Nd3CoNi2Ga3 in P-62m
functional: DFT (PBE)
E_hull (compound itself excluded from the hull): 24 meV/atom

Rb5LiO2S in P4/mmm
functional: r2SCAN+rVV10
ρ: 3.10 g/cc
E_hull (compound itself excluded from the hull): 39 meV/atom
cohesive energy: 2.88 eV per atom

Pd2AlSi in P21
functional: r2SCAN meta-GGA
rigidity modulus: 53 GPa
Young's modulus E: 144 GPa

CaSnSiO5 in P-1
functional: HSE06 hybrid DFT
calculated minimum direct band gap: 5.41 eV

BaMgGe in P4/nmm
functional: DFT (PBE)
ρ: 4.45 g/cc
E_hull (compound itself excluded from the hull): -107 meV/atom
cohesive energy: 2.92 eV per atom
electronic DOS g(EF): 0.096 per eV per atom
measured: density 4.56 g/cm³ (anti-PbFCl type, from cell volume, X-ray)

orthorhombic CaTa2O6
functional: r2SCAN meta-GGA
ion-clamped dielectric constant (r²SCAN): 4.56

CuRhTeSe3 in P-1
functional: r2SCAN meta-GGA
mean atomic volume: 20.2 Å3/atom

NaB(OH)4 in P212121
functional: an optimally tuned hybrid
calculated band gap Eg: 9.43 eV

Ca3GdSb3 in P213
functional: r2SCAN meta-GGA
net magnetization: 0.00 μ_B/atom

DyRu2Si2 in I4/mmm
functional: DFT (PBE)
remark: 4f moments left out
net magnetization: 0.00 μ_B/atom

Mg2FeH5 in I4/mmm
functional: HSE06 hybrid DFT
calculated band gap Eg: 2.30 eV

Mn2Ga2S5 in P-3m1, double counting: following, kelvin: 600
functional: PBEsol+DMFT at 600 K, paramagnetic
calculated energy gap of the paramagnetic state from dynamical mean-field theory: 0.8 eV
max. long-lived local moment mz (DMFT, PM phase): 4.8 Bohr magnetons
largest equal-time local moment along one axis in DMFT: 4.78 Bohr magnetons
measured: Mn2Ga2S5 (P-3m1): band gap 1.58 eV (powder, diffuse reflectance)